Calculated properties

* tetragonal AlInAg$_2$Se$_4$ (space group I-4, tetragonal): strained cells' levels (r2SCAN, without spin-orbit coupling) hole deformation potential 2.0 eV
* monoclinic As$_2$TeSe$_2$ (space group C2/m, monoclinic): HSE06 with spin-orbit coupling signed inversion gap at the HSE06 level (positive if normal, negative if inverted) 1.26 eV, energy gap E$_g$ from HSE06 with spin-orbit interaction 0.74 eV, topological energy gap from the HSE06 hybrid functional 0.00 eV
* icosahedral boron arsenide (B$_6$As): Boltzmann equation in the hybrid HSE06 relative coherence contribution to the lattice thermal conductivity at 300 K (BTE, HSE06) 0.00 %, HSE06 Boltzmann-transport lattice thermal conductivity anisotropy (highest/lowest direction) at 300 K 1.23, lattice thermal conductivity along the least conductive direction at 300 K (BTE, HSE06) 132.22 W m⁻¹ K⁻¹, average fractional linewidth Γ/ω at T = 300 K from the HSE06 phonon BTE 0.20 %, HSE06 lattice thermal conductivity κ$_{lat}$ at 300 K, averaged over x, y and z 152.9 W m⁻¹ K⁻¹; vs experimental value: thermal conductivity = 1.2 W/(cm K) (boron carbide type, rhombohedral, 300 K, crystal orientation not reported)
* SrNbO3 (space group Pnma): DFT (r2SCAN) E$_{form}$ -3.1 eV/atom
* pseudobrookite-type TiGa$_2$O$_5$: r2SCAN+rVV10 incompressibility 195 GPa
* tetragonal Al$_5$Cu (space group P4/mmm, tetragonal): DFT (r2SCAN) r2SCAN London penetration depth λ$_L$ in the clean limit, including any SOC correction 24 nm, clean-limit coherence length (r2SCAN, with any SOC correction) 3824 nm, electron–phonon coupling constant times mean square phonon energy (r2SCAN, including any spin–orbit correction) 313 meV², r2SCAN logarithmically averaged phonon energy ħω_log, with the spin-orbit coupling correction if any 22.9 meV
* tetragonal NbGeAs (space group P4/nmm, tetragonal): r2SCAN, with independent particles imaginary part of the film's refractive index at 365 nm 2.85, film n at 365 nm 4.24
* MnP-type NiSi (space group Pnma, orthorhombic): r2SCAN, from the optical spectrum plasma frequency of the Drude term 5.40 eV; vs experimental value: plasma energy = 3.8 eV (Drude fit to optical constants)
* tetragonal Mn$_2$TeO$_6$ (space group P4$_2$/mnm, tetragonal): DFT (r2SCAN) E$_{form}$ -1.7 eV/atom
* La2ZnPdO6 (space group P21/c), temperature: 300: hybrid DFT (HSE06) phonon thermal conductivity along c at 300 K from Boltzmann transport calculations with the HSE06 hybrid functional 4.38 W m⁻¹ K⁻¹
* Pr2NiZrO6 (space group P21/c): r2SCAN+U shear modulus of elasticity 72 GPa, elastic modulus 188 GPa
* tetragonal MoO$_5$P (space group P4/n, tetragonal): r2SCAN+rVV10 atomic volume 11 Å³ per atom; vs experimental value: MoO5P (Cc): volume = 12.23 Å³/atom (300 K, diffraction)
* SrMn(SeO3)2 (space group P21/c): r2SCAN+U mass density 4.14 g/cm3, energy relative to competing phases -5 meV/atom
* ReIr (space group P-6m2): DFT (r2SCAN) magnetic moment 0.0 μB/atom
* (312)-oriented tetragonal Mo$_7$Zr surface (space group P4/mmm, tetragonal): DFT (PBEsol) surface energy σ 3.0 J/m2
* monoclinic SnOHCl (space group C2/m, monoclinic): r2SCAN+rVV10 atomic volume 17 Å³ per atom
* cubic GaSc$_3$N (space group Pm-3m, cubic): DFT (r2SCAN) E$_{form}$ -1.3 eV/atom
* tetragonal Cu$_3$GeSe$_4$ (space group I-42m, tetragonal): r2SCAN+rVV10 mass density 5.79 g/cm3, energy relative to competing phases -14 meV/atom, cohesive energy (E$_{coh}$) 3.71 eV/atom, density of states at the Fermi energy 0.50 per eV per atom
* Sr3Ge2P4 (space group P21/c): r2SCAN+rVV10 mass density 3.90 g/cm3, energy relative to competing phases -55 meV/atom, cohesive energy (E$_{coh}$) 4.09 eV/atom
* RhHgTl3 (space group Pm-3m): r2SCAN+rVV10 mass density 10.69 g/cm3, energy relative to competing phases 29 meV/atom, cohesive energy (E$_{coh}$) 2.73 eV/atom, density of states at the Fermi energy 0.37 per eV per atom
* tetragonal TiMgN$_2$ (space group I4$_1$/amd, tetragonal): a calculation of effective masses (r2SCAN on HSE06's structure, without spin-orbit coupling) electron DOS mass 0.48 m_e, hole DOS mass 0.74 m_e, average effective mass of holes 0.55 m_e, smallest vertical gap to the next band up among states near the conduction band edge 1.42 eV, minimum directional electron effective mass 0.23 m_e, maximum directional electron effective mass 2.30 m_e
* GeSe2 (space group Fd-3m): DFT (r2SCAN) atomic volume 23 Å³ per atom
* (210)-oriented tetragonal Co$_5$Fe$_{11}$ surface (space group P4/mmm, tetragonal): DFT (r2SCAN) surface energy σ 2.8 J/m2
* tetragonal RuNb$_8$ (space group I4/mmm, tetragonal): DFT (r2SCAN) magnetic moment 0.0 μB/atom
* orthorhombic AsHS$_2$ (space group Pna2$_1$, orthorhombic): DFT (PBEsol) incompressibility 14 GPa
* Zr3S (space group P42/n): DFT (r2SCAN) energy width of the hyperbolic regime 0.00 eV, metric chroma (C*) 1, lightness L* 80, red–green coordinate a* 0.00, CIE 1976 colour parameter b* 1, minimum plasma frequency over polarization directions 1.57 eV
* (10-17)-oriented rhombohedral DyNaS$_2$ surface (space group R-3m, rhombohedral): r2SCAN+rVV10 surface energy σ 0.7 J/m2
* orthorhombic AlZn$_2$O$_2$N (space group Cmc2$_1$, orthorhombic): r2SCAN+rVV10 atomic volume 11 Å³ per atom
* (001)-oriented tetragonal ZnPt$_5$P surface (space group P4/mmm, tetragonal): DFT (r2SCAN) electron work function 5.4 eV
* orthorhombic ZrY$_2$N$_2$ (space group Immm, orthorhombic): DFT (r2SCAN) shear modulus of elasticity 68 GPa, elastic modulus 173 GPa
* monoclinic InMgAgSe$_3$ (space group Cm, monoclinic): DFT (r2SCAN) incompressibility 49 GPa
* defect chalcopyrite Al$_2$ZnTe$_4$: Boltzmann equation in r2SCAN ratio of coherence conductivity κ$_c$ to total lattice thermal conductivity κ$_L$ at 300 K (BTE with the r2SCAN functional) 0.59 %, κ$_L$,max/κ$_L$,min at 300 K (r2SCAN, BTE) 1.09, minimum over directions of the lattice thermal conductivity κ$_l$ at 300 K from r2SCAN Boltzmann transport 6.02 W m⁻¹ K⁻¹, mean relative spectral width of the phonon modes at 300 K from Boltzmann transport theory at the r²SCAN level 0.73 %, lattice thermal conductivity (κ$_{xx}$ + κ$_{yy}$ + κ$_{zz}$)/3 at 300 K (r2SCAN, BTE) 6.21 W m⁻¹ K⁻¹, r²SCAN κ$_l$,avg at T = 300 K and grain size d = 20 nm 1.6 W m⁻¹ K⁻¹